DFT results

crystal  space group  system  expt.  functional  volume [Å³/atom]
CrTi2HfN4  P2/m  -  -  DFT-LDA  9.4
NiAg$_2$Zn  #123  -  -  MACE-MPA-0 (machine-learned potential)  15.2
Rb$_3$TiF$_7$  #127  -  volume = 18.28 Å³/atom (diffraction)  GGA-PBE  18.9
Ge9Si5  R3m  +0.8% biaxial strain in the (0001) plane  -  GFN1-xTB (tight binding)  23.7
PbGeSTe  #160  -  -  revTPSS  26.6
hexagonal GeSb$_4$Te$_7$  #164  -1.2% biaxial strain in the (0001) plane  -  rev-vdW-DF2  31.3
Na$_9$Ga$_4$  #63  -  -  r2SCAN meta-GGA  25.8
InGa$_3$O$_6$  #8  -  -  GGA-PBE  11.7
Al2AsSb  P-4m2  -  -  PBE+D4  25.9
PdNi3Ag2Sn2  Pm  -  -  GGA-PBE  15.6
zb-MnAs  -  -  MnAs (Pnma): volume = 16.73 Å³/atom (diffraction)  DFT-LDA  19.2
μ-Nb$_6$Fe$_7$  -  +2% biaxial strain in the (0001) plane  -  MEAM (force field)  14.7
BaHgF$_4$  #166  at 4 GPa  -  GGA-PBEsol  16.1
WMoO$_6$  #90  -  -  SevenNet-0 (machine-learned potential)  14.3
zincblende InSb  -  -  volume = 33.98 Å³/atom (diffraction)  MS2  34.7
Sr$_2$TiNbO$_6$  #123  -3% biaxial strain in the (001) plane  -  GGA-PBE  12.3